{"formula": "Li4AgNI2", "sg": "Immm", "xc": "HSE06 hybrid DFT", "atomic volume [Å^3/atom]": 21.2}
{"formula": "LaGeAl", "sg": "P6_3/mmc, no. 194", "xc": "rVV10", "atomic volume [Å^3/atom]": 24.2, "experimental value": "LaGeAl (I41md): volume 23.23 Å³/atom (diffraction)"}
{"formula": "rhombohedral NbNaO3", "sg": "R3c, no. 161", "xc": "r2SCAN meta-GGA", "atomic volume [Å^3/atom]": 12.0, "experimental value": "volume 11.93 Å³/atom (84 K, diffraction)"}
{"formula": "CuRu2NbW2", "sg": "P4mm, no. 99", "xc": "PET-OMat-S (machine-learned potential)", "atomic volume [Å^3/atom]": 15.1}
{"formula": "PtSrSi3", "sg": "Fmm2, no. 42", "xc": "r2SCAN meta-GGA", "atomic volume [Å^3/atom]": 18.5}
{"formula": "IrCoYGe2", "sg": "I-4m2, no. 119", "xc": "r2SCAN meta-GGA", "atomic volume [Å^3/atom]": 16.6}
{"formula": "Al3GaAsSb3", "sg": "P3m1, no. 156", "case": "+1.2% strain applied along the [0001] axis", "xc": "optB88-vdW", "atomic volume [Å^3/atom]": 29.4}
{"formula": "Hf3MgN4", "sg": "Pm-3m, no. 221", "xc": "OFR2", "atomic volume [Å^3/atom]": 11.1}